DFT results

hexagonal LaCl₃ (P6₃/m), (0001) biaxial strain, ε = -1.6% by HSE06@PBE -> computed band gap 6.79 eV; vs lab value: unstrained LaCl3 (P63/m): optical gap 6.53 eV (10 K, luminescence excitation spectrum)
Pb₂ZrTaO₆ (P4/mmm), -2.25% biaxial strain parallel to (001), zero out-of-plane strain by PBEsol -> computed band gap 0.00 eV
Y₂Ru₂GeSi (Pmn2₁) by LDA -> computed band gap 0.00 eV
Co4GeSi3 (R3), at 3 GPa by PBE -> computed band gap 0.00 eV
ZrSi2O6 (C2), -1% uniaxial strain along [100] by RPBE -> computed band gap 5.36 eV
K₂TaNbO₆ (R3m), (0001) biaxial strain, ε = -0.75% by HSE06 -> computed band gap 3.54 eV; vs lab value: unstrained KTa0.5Nb0.5O3 (alloy): band gap 3.6 eV
MgCd₂ZnO₄ (Pm), (001) biaxial strain, ε = +3.6% by PBE0 -> computed band gap 2.72 eV
Au2Pb (Fd-3m) by HSE06+D3(BJ) -> computed band gap 0.00 eV; vs lab value: band gap 0 eV (a metal, no gap)
Hf₅Nb (Pmm2) by PBEsol -> computed band gap 0.00 eV
rock salt InN (Fm-3m) by AM05 (remark: doubtful: so small a gap may close between the k-points) -> computed band gap 0.06 eV; vs lab value: InN (phase not stated): band gap 0.7 eV (typical value)
Ge₂Bi₂Te₅ (Cm), (010) biaxial strain, ε = +2% by GLLB-SC -> computed band gap 0.75 eV
BaSrZrSnO₆ (F-43m) by LAK -> computed band gap 5.36 eV
TiPb₂O₆ (C222) by RPBE -> computed band gap 1.33 eV
Mg₄CdZnAs₄ (Pm) by HSE06@PBE -> computed band gap 1.10 eV
SiO₂ (Ama2), (100) biaxial strain, ε = +2% by HSE06@PBE -> computed band gap 7.38 eV; vs lab value: unstrained SiO2 (phase not stated): band gap 9.0 eV (300 K)
KBiTe2 (R-3m), -0.8% biaxial strain in the (0001) plane by WC -> computed band gap 1.04 eV
β-Sn3N4 (P63/m), -3% biaxial strain in the (0001) plane, other dimensions held by HSEsol -> computed band gap 1.66 eV; vs lab value: unstrained Sn3N4 (γ, spinel, Fd-3m): band gap 1.55 eV
θ-Al2O3 (C2/m), +2% biaxial strain in the (001) plane by PBE -> computed band gap 4.17 eV; vs lab value: unstrained Al2O3 (θ, C2/m): band gap 7.4 eV
CdHgSTe (Pmm2), (001) biaxial strain, ε = -0.5% by MS2 -> computed band gap 0.00 eV
HfZr₂NbO₈ (R-3m), under an applied pressure of 7.5 GPa by PBE -> computed band gap 0.00 eV
TiCrNb2N4 (P3m1), at 2.5 GPa by LDA -> computed band gap 0.00 eV
rock salt RbCl (Fm-3m) by PBE+D3(BJ) -> computed band gap 5.06 eV; vs lab value: band gap 8.3 eV
Si₃GeSn₂ (I-4m2) by AM05 -> computed band gap 0.26 eV
LaPd₂Sb₂ (P4/nmm) by PBEsol -> computed band gap 0.00 eV; vs lab value: band gap 0 eV (a metal, no gap)